First-principles data

PBEsol run on lithium arsenide (Li3As) in P6_3/mmc, keeping the Li3Sb lattice (remark: doubtful) finished: static dielectric constant = 17
PET-OMAD-S (machine-learned potential) run on Al3B3N4As2 in Cm finished: atomic volume = 14 Å³/atom
r²SCAN run on ZrNCl in R-3m, -4.5% biaxial strain in the (0001) plane finished: electron effective mass = 0.70 m_0
PBE run on FePt2Ni9 in Cmmm finished: atomic volume = 12 Å³/atom
PBEsol run on Bi2RuFeO6 in R3, +3% biaxial strain in the (0001) plane finished: atomic volume = 12 Å³/atom
Tersoff (force field) run on CSi7 in R3 finished: atomic volume = 16 Å³/atom
PBEsol run on TiMoCo2Si2 in Pmc21, at 16 GPa finished: atomic volume = 12 Å³/atom
LAK run on AgCuCl2 in R-3m (remark: doubtful: it includes the strain energy of another functional's geometry) finished: ΔE_f = -0.7 eV/atom
r²SCAN run on AgAuO in Cmme finished: lowest zone-centre optic mode frequency (negative when imaginary) = 26.72 cm-1
LDA run on InAuO in P4/mmm finished: mean density of states in a window of roughly ±0.2 eV centred on E_F = 0.340 states/eV per atom, mean magnitude of the group velocity on the Fermi surface = 6.229 10⁵ m/s
rev-vdW-DF2 run on Ti2CuAl in Cmmm finished: mean density of states in a window of roughly ±0.2 eV centred on E_F = 1.065 states/eV per atom, mean magnitude of the group velocity on the Fermi surface = 2.961 10⁵ m/s
vdW-DF run on Ru4IrCu3Al6 in Amm2, +1% biaxial strain in the (001) plane finished: mean density of states in a window of roughly ±0.4 eV centred on E_F = 0.495 states/eV per atom
SevenNet-l3i5 (machine-learned potential) run on Ga6BSi2 in P-62m finished: ΔE_f = 0.3 eV/atom
PBE+D3(BJ) run on Mo3ReS8 in P-6m2, (0001) plane strained biaxially by +1.5% finished: atomic volume = 18 Å³/atom
SevenNet-l3i5 (machine-learned potential) run on AuAlSb4O12 in P2/m finished: lowest zone-centre optic mode frequency (negative when imaginary) = 25.41 cm-1
GW (G0W0 from PBE) run on SrS in Fm-3m, on the lattice of CaS finished: theoretical smallest valence-to-conduction band gap at the same k-point = 3.815 eV; vs observed: unstrained SrS (phase not stated): smallest direct gap 4.83 eV (2 K, at X)
PBEsol run on Cs2MgS2O6 in R-3m (remark: without LO-TO splitting) finished: top zone-centre optical mode = 929 cm-1
PBE0@PBE run on cubic calcium fluoride, -1.5% strain applied along the [110] axis finished: theoretical smallest valence-to-conduction band gap at the same k-point = 10.51 eV; vs observed: unstrained CaF2 (Fm-3m): smallest direct gap 12.1 eV (far-UV reflectance)
PBE+D3(BJ) run on In4Te2SeS in Pm (remark: doubtful: the gap is so narrow that the bands may be inverted) finished: directionally averaged hole effective mass (harmonic mean) = 0.107 m_0
WC run on cubic aluminum antimonide, keeping the GaSb lattice (remark: without LO-TO splitting) finished: top zone-centre optical mode = 323 cm-1; vs observed: unstrained AlSb (F-43m): highest zone-centre phonon 319 cm⁻¹ (infrared reststrahlen reflectivity)
rev-vdW-DF2 run on WTiMo2Te8 in Cm finished: atomic volume = 26 Å³/atom
LDA run on Sn2BiNbO6 in Pmm2 (remark: doubtful) finished: directionally averaged hole effective mass (harmonic mean) = 1.510 m_0
AM05 run on MnRh2Ge in Fm-3m, keeping the MnCo2Ge lattice finished: total magnetic moment per atom = 1.1 Bohr magnetons per atom; vs observed: unstrained MnRh2Ge (L2_1 Heusler, Fm-3m): saturation moment per atom 1.16 μB
CHGNet 0.3.0 (machine-learned potential) run on Fe in Fm-3m finished: atomic volume = 11 Å³/atom; vs observed: volume 11.58 Å³/atom (diffraction)